When MnFeNiGa (F-43m, cubic) (under 10 GPa pressure) is calculated with DFT (LDA), the D(E) averaged from about 0.2 eV below to about 0.2 eV above EF is 0.747 states/eV per atom, the average Fermi velocity is 1.468 10⁵ m/s, the spin polarization near the Fermi level is 69.39 % and the largest atomic spin magnetic moment is 2.571 μB.

In the lab, unstrained TaC (Fm-3m) shows a plasma energy of 7.9 eV (fit to optical phase data). When cubic tantalum carbide ((110) in-plane biaxial strain of +0.8%) is calculated with DFT-r2SCAN, the D(E) averaged from about 0.2 eV below to about 0.2 eV above EF is 0.304 states/eV per atom, the average Fermi velocity is 9.839 10⁵ m/s, the Drude ħω_p (rms average over x, y and z) is 8.354 eV, the direction-averaged resistivity scaling figure of merit (ρ0λ) is 7.103 10⁻¹⁶ Ω m², the strain energy Es is 2.809 meV atom⁻¹ and the mean in-plane stress (negative in compression) is 5.171 GPa.

We ran DFT (LDA) on Ag4SrAs2 (R-3m) and found that its D(E) averaged from about 0.2 eV below to about 0.2 eV above EF is 0.134 states/eV per atom.

We ran DFT-HSE06 on η-AuSn₄ (Ccce, orthorhombic) and found that its D(E) averaged from about 0.2 eV below to about 0.2 eV above EF is 0.385 states/eV per atom.